{"formula": "KBiTiO4", "sg": "P4/nmm, tetragonal", "xc": "MACE-MPA-0 (machine-learned potential)", "minimum optical phonon frequency ω_min at the Γ point (imaginary modes negative) [cm-1]": -147.6}
{"formula": "SbAlPAs", "sg": "Pmn21, orthorhombic", "xc": "PET-OMat-S (machine-learned potential)", "formation energy from the elements [eV/atom]": -0.08}
{"formula": "In2PAs", "sg": "P-4m2", "xc": "PBE0", "calculated minimum vertical band gap [eV]": 1.120}
{"formula": "BiPb2NbO6", "sg": "P4/mmm, tetragonal", "xc": "revPBE", "remark": "doubtful: it includes the strain energy of another functional's geometry", "formation energy from the elements [eV/atom]": -1.40}
{"formula": "Sc3SnGe", "sg": "Pm-3m, cubic", "xc": "r²SCAN", "minimum optical phonon frequency ω_min at the Γ point (imaginary modes negative) [cm-1]": 36.65}
{"formula": "InS", "sg": "P-6m2", "case": "on the lattice of InSe", "xc": "PBE+D3(BJ)", "remark": "without LO-TO splitting", "highest phonon wavenumber at q = 0 (without LO–TO splitting) [cm-1]": 260, "measured": "unstrained InS (Pnnm): highest zone-centre phonon = 317.6 cm⁻¹ (single crystal, 300 K, Raman scattering)"}
{"formula": "Ga2TeSe", "sg": "P-3m1, trigonal", "case": "-3.6% [0001] uniaxial strain, lateral dimensions fixed", "xc": "MACE-MPA-0+D3(BJ) (machine-learned potential)", "E(ε) − E(0) [meV per atom]": 5.675, "uniaxial stress (+ tensile, − compressive) [GPa]": -1.795}
{"formula": "Fe2CoPt", "sg": "Pmmm, orthorhombic", "case": "lattice parameters set to Fe2CoCu values", "xc": "GGA-PBEsol", "electronic density of states at the Fermi level N(E_F) [states/eV per atom]": 1.500, "⟨v_F⟩ [10⁵ m/s]": 2.352, "electron spin polarization in an energy window around E_F [%]": 39.64, "highest spin magnetic moment among all atomic sites [Bohr magnetons]": 2.089}
{"formula": "Mn3Cd3O8", "sg": "C2/m", "case": "+1.5% uniaxial strain along [010]", "xc": "GGA-PBEsol", "average volume per atom [Å³/atom]": 12.0}
{"formula": "InAl4GaN6", "sg": "P3m1", "xc": "GGA-PBEsol", "m_e* [m₀]": 0.36}
{"formula": "TaNbRu2", "sg": "I4/mmm, tetragonal", "case": "5 GPa", "xc": "GGA-PBE", "average volume per atom [Å³/atom]": 15.7}
{"formula": "perovskite barium stannate", "case": "+1% [111] uniaxial strain, lateral dimensions fixed", "xc": "rigid-ion Morse (force field)", "remark": "without LO-TO splitting", "highest phonon wavenumber at q = 0 (without LO–TO splitting) [cm-1]": 659, "measured": "BaSnO3 (cubic perovskite, Pm-3m): highest zone-centre phonon = 723 cm⁻¹ (single crystal, LO3 mode, flux-grown, far-IR spectroscopy)"}
{"formula": "BaSrRu2O6", "sg": "Amm2", "case": "+0.8% uniaxial strain along [100]", "xc": "GGA-PBEsol", "largest Sr–ligand distance in the first coordination shell [angstrom]": 2.604, "average strain perpendicular to the loading direction [%]": -0.263}
{"formula": "SrIn2As2", "sg": "P63/mmc, hexagonal", "case": "-3.6% [11-20] uniaxial strain, lateral dimensions fixed", "xc": "r²SCAN", "minimum optical phonon frequency ω_min at the Γ point (imaginary modes negative) [cm-1]": 31.89}
{"formula": "Sr3ZrTi2O9", "sg": "P-3m1, trigonal", "case": "strained +2.25% in shear between [11-20] and [0001]", "xc": "rigid-ion Morse (force field)", "E(ε) − E(0) [meV per atom]": 1.782, "shear stress [GPa]": 1.984}
{"formula": "PtP2SnSe6", "sg": "C2, monoclinic", "case": "+0.5% uniaxial deformation along [001]", "xc": "r2SCAN+rVV10", "calculated minimum vertical band gap [eV]": 0.873}
{"formula": "Cd5S4Se", "sg": "C2/m, monoclinic", "xc": "SevenNet-l3i5 (machine-learned potential)", "average volume per atom [Å³/atom]": 21.5}
{"formula": "palladium silicide (Pd2Si)", "sg": "Fm-3m, cubic", "case": "under biaxial strain of +1.5% in the (001) plane", "xc": "GGA-PBE", "DOS within ~0.2 eV of E_F [states/eV per atom]": 0.478, "⟨v_F⟩ [10⁵ m/s]": 6.656, "E(ε) − E(0) [meV per atom]": -1.147, "average in-plane stress (σ_xx + σ_yy)/2 (tensile > 0) [GPa]": 1.351}
{"formula": "Sn3Si4C5Ge2", "sg": "Cm, monoclinic", "xc": "GGA-PBE", "DOS within ~0.4 eV of E_F [states/eV per atom]": 0.182}
{"formula": "GaAlAs2", "sg": "Cm, monoclinic", "case": "-0.8% uniaxial deformation along [100]", "xc": "HSE06@PBE", "calculated bandgap energy [eV]": 1.86}
{"formula": "HfWO5", "sg": "Pmn21", "case": "-1% biaxial strain in the (010) plane", "xc": "GGA-PBE", "m_e* [m₀]": 0.82}
{"formula": "FeCo6Pt7", "sg": "P4/mmm", "xc": "WC", "net magnetic moment μ [μB/atom]": 1.22}
{"formula": "Ge4S3Se5", "sg": "C2", "case": "-1% biaxial strain in the (001) plane", "xc": "GGA-PBE", "average volume per atom [Å³/atom]": 27.6}
{"formula": "CsNaTe", "sg": "P4/nmm", "xc": "r²SCAN", "average volume per atom [Å³/atom]": 40.7}